Simulation summary

formula & space group & system & theory & remark & theoretical band-gap energy [eV] & observed \\
\hline
Ga2NCl & Pmn21 & - & rev-vdW-DF2 & - & 1.7 & - \\
KLaZr$_{2}$O$_{6}$ & P4/mmm & - & HSE06@PBE & - & 4.9 & - \\
SrTiO$_{3}$ (strontium titanium trioxide) & R3m & - & GGA-PBEsol & - & 1.9 & SrTiO3 (cubic perovskite, Pm-3m): band gap = 3.2 eV \\
NaNbO3 & Pm-3m & - & GW (G₀W₀@PBE) & - & 2.7 & optical gap = 3.29 eV (cubic, powder, polymerised gel synthesis, UV-visible absorption) \\
Si$_{3}$Ge$_{5}$ & P-43m & +0.5% biaxial strain in the (001) plane & GLLB-SC & - & 0.4 & - \\
NbVO$_{5}$ & Cm & +3% biaxial strain in the (001) plane & GGA-PBEsol & - & 1.6 & - \\
Fe$_{2}$Ni$_{5}$ & R-3m & +1.5% biaxial strain in the (11-20) plane & r²SCAN & - & 0.0 & - \\
L12 PtNi$_{3}$ & Pm-3m & - & TPSS & - & 0.0 & - \\
wurtzite aluminium nitride & P6$_{3}$mc & -1.5% biaxial strain in the (0001) plane & GW (G₀W₀@PBE) & - & 5.8 & unstrained AlN (2H, P63mc): band gap = 6.2 eV (direct) \\
β-indium(II) selenide & - & - & r²SCAN+D3(BJ) & - & 0.8 & band gap = 1.34 eV (single crystal, 17 K, optical absorption edge) \\
β-cristobalite silicon(IV) oxide & Fd-3m & -2.4% uniaxial strain along [001] & B3LYP & - & 7.3 & unstrained SiO2 (phase not stated): band gap = 9.0 eV (300 K) \\
TaW$_{6}$Mo & P2/m & +2% biaxial strain in the (001) plane & GGA-PBE & - & 0.0 & - \\
RbNaH2O2 & Pm & +3% biaxial strain in the (001) plane & GW (G₀W₀@PBE) & - & 5.2 & - \\
La$_{2}$FeAlO$_{6}$ & P4/mmm & at 10 GPa & vdW-DF-cx & - & 0.0 & - \\
vacancy-ordered double perovskite cesium chlorostannate & - & - & GW (G₀W₀@PBEsol) & - & 5.2 & optical gap = 3.97 eV (cubic vacancy-ordered double perovskite, powder, UV-visible reflectance/absorption) \\
InAlO3 & P63/mmc & +1% biaxial strain in the (10-10) plane & HSE06@PBE & - & 3.7 & - \\
Mo$_{6}$PtAl & P-4m2 & +3% uniaxial strain along [100], other dimensions held & GGA-PBE & - & 0.0 & - \\
PtPdSe$_{4}$ & P2$_{1}$/c & -1% uniaxial strain along [001] & HSEsol & - & 0.9 & - \\
PbZnSSe & P4/mmm & at 6 GPa & GGA-PBEsol & - & 0.0 & - \\
In$_{3}$GaAlSb$_{5}$ & Cm & - & rSCAN & doubtful: the gap is so narrow that the bands may be crossed or inverted & 0.1 & - \\
Li5PS4Cl2 & Amm2 & +1% biaxial strain in the (001) plane & GW (G₀W₀@PBE) & - & 4.7 & - \\
InGaAlN$_{3}$ & P3m1 & - & GGA-PBE & - & 0.7 & - \\
GaP & R-3m & +1.5% biaxial strain in the (0001) plane, other dimensions held & GW (G₀W₀@PBE) & - & 1.4 & unstrained GaP (F-43m): band gap = 2.2 eV (surface-barrier photoresponse) \\
MgAl$_{2}$O$_{4}$ (magnesium aluminium oxide) & I4/mmm & - & GGA-PBE & - & 0.0 & - \\